{"formula": "tetragonal LiAgF2", "sg": "I-42d", "case": "(110) slab, 5.5 Å thick film", "xc": "HSE06@PBE", "ionization potential [eV]": 7.66}
{"formula": "trigonal CdZnS2", "sg": "P3m1", "case": "(11-20) slab, 3.9 Å thick film", "xc": "DFT (PBEsol)", "ionization potential [eV]": 6.26}
{"formula": "rhombohedral Sr2Cl2BrI", "sg": "R3m", "case": "(11-20) slab, 9.6 Å thick film", "xc": "revPBE+D3", "ionization potential [eV]": 6.24}
{"formula": "scheelite-type RbTcO4", "sg": "I4_1/a", "case": "(001) slab, 6.5 Å thick film", "xc": "MS2", "ionization potential [eV]": 7.59}
{"formula": "monoclinic WMoS3Se", "sg": "Pm", "case": "2D form, number of layers: 2", "xc": "optB86b-vdW", "remark": "doubtful", "ionization potential [eV]": 5.78}
{"formula": "orthorhombic SnSi2Ge3", "sg": "Imm2", "case": "(010) slab, 12.1-Å-thick slab passivated with hydrogen", "xc": "DFT-LDA", "ionization potential [eV]": 4.04}
{"formula": "4H-CdI2", "case": "2D form, number of layers: 3", "xc": "PBE+D3(BJ)", "ionization potential [eV]": 6.25}
{"formula": "Sn4SeS3", "sg": "Pm", "case": "sheet, 1 layer", "xc": "DFT (PBEsol)", "ionization potential [eV]": 4.34}
{"formula": "Sb4SeTe5", "case": "neutral Te vacancy (site 1 of 3) in a sheet, 20-atom cell", "xc": "HSE06@PBE", "remark": "doubtful", "ionization potential [eV]": 4.66}
{"formula": "monoclinic GaSe", "sg": "C2/m", "case": "2D form, number of layers: 1", "expt.": "GaSe (phase not stated): ionisation energy 5.4 eV", "xc": "r2SCAN+D3(BJ)", "ionization potential [eV]": 5.52}
{"formula": "rhombohedral GeS", "sg": "R3m", "case": "2D form, number of layers: 3", "expt.": "GeS (orthorhombic (GeS-type, Pnma)): ionisation energy 5.7 eV (photoemission)", "xc": "rev-vdW-DF2", "remark": "doubtful", "ionization potential [eV]": 6.40}
{"formula": "h-WO3", "sg": "P6/mmm", "case": "(11-20) slab, 12.4 Å thick film", "xc": "DFT (PBE)", "ionization potential [eV]": 7.01}
{"formula": "In3GaAlP5", "sg": "R3m", "case": "(11-20) surface, 6.1 Å film", "xc": "HSE03", "ionization potential [eV]": 5.70}
{"formula": "emplectite (CuBiS2)", "case": "(010) slab, 3.9 Å thick film", "xc": "DFT (PBEsol)", "ionization potential [eV]": 4.75}
{"formula": "wurtzite GaAs", "sg": "P6_3mc", "case": "(10-10) slab, 3.5 Å thick film", "expt.": "GaAs (F-43m): ionisation energy 5.5 eV (photoemission threshold)", "xc": "DFT (PBEsol)", "ionization potential [eV]": 5.32}
{"formula": "tetragonal SnSiO4", "sg": "P-42_1m", "case": "(100) slab, 9.1 Å thick film", "xc": "DFT (PBE)", "ionization potential [eV]": 7.39}
{"formula": "rhombohedral SrTiNi2Sb2", "sg": "R3m", "case": "(11-20) slab, 4.3 Å thick film", "xc": "DFT (PBE)", "ionization potential [eV]": 3.65}
{"formula": "monoclinic PbCd4S5", "sg": "C2/m", "case": "(010) slab, 7.8 Å thick film", "xc": "r2SCAN meta-GGA", "ionization potential [eV]": 5.20}
{"formula": "BN", "sg": "P-6m2", "case": "sheet, 3 layers", "xc": "rev-vdW-DF2", "ionization potential [eV]": 5.95}
{"formula": "rhombohedral In2CTe", "sg": "R3m", "case": "(11-20) slab, 8.0 Å thick film", "xc": "r2SCAN meta-GGA", "ionization potential [eV]": 5.02}
{"formula": "chalcopyrite MgSiN2", "sg": "I-42d", "case": "(110) surface, 9.8 Å film", "xc": "r2SCAN meta-GGA", "ionization potential [eV]": 5.54}
{"formula": "MgSiO3", "sg": "C2/m", "case": "(001) surface, 22.1 Å film", "xc": "DFT (PBEsol)", "ionization potential [eV]": 6.08}
{"formula": "Na2Te", "case": "(110)-oriented film, t ≈ 8 Å, outermost Na atoms replaced with Li", "xc": "PBE+D3(BJ)", "ionization potential [eV]": 4.99}
{"formula": "Pt3SSe5", "case": "N substituting for S in a sheet, 1 in 4", "xc": "DFT (PBEsol)", "remark": "doubtful", "ionization potential [eV]": 5.53}
{"formula": "monoclinic HfZrO4", "sg": "P2_1/m", "case": "(010) slab, 5.4 Å thick film", "xc": "DFT (PBE)", "ionization potential [eV]": 5.79}
{"formula": "trigonal Te", "sg": "P3_121", "case": "(0001) slab, 11.9 Å thick film", "expt.": "Te (P3121): ionisation energy 4.9 eV (photoemission threshold)", "xc": "DFT (PBEsol)", "ionization potential [eV]": 5.47}
{"formula": "orthorhombic Al3NPAs", "sg": "Imm2", "case": "(010) slab, 7.4 Å thick film", "xc": "r2SCAN meta-GGA", "ionization potential [eV]": 4.90}
{"formula": "rhombohedral Bi2Te2Se", "sg": "R-3m", "case": "2D form, number of layers: 3", "xc": "PBE+D3(BJ)", "ionization potential [eV]": 5.02}
{"formula": "rhombohedral In2SeS", "sg": "R3m", "case": "2D form, number of layers: 2", "xc": "HSE06@PBE", "remark": "doubtful", "ionization potential [eV]": 6.46}
{"formula": "Ga2NAs", "sg": "P3m1", "case": "(11-20) surface, 5.4 Å film", "xc": "PW91", "ionization potential [eV]": 5.01}
{"formula": "WMoO6", "sg": "Pmn21", "case": "sheet, 2 layers", "xc": "r2SCAN meta-GGA", "ionization potential [eV]": 9.19}
{"formula": "monoclinic GaAl3As4", "sg": "Cm", "case": "(010) slab, 9.9 Å thick film", "xc": "HSE06@PBE", "ionization potential [eV]": 5.76}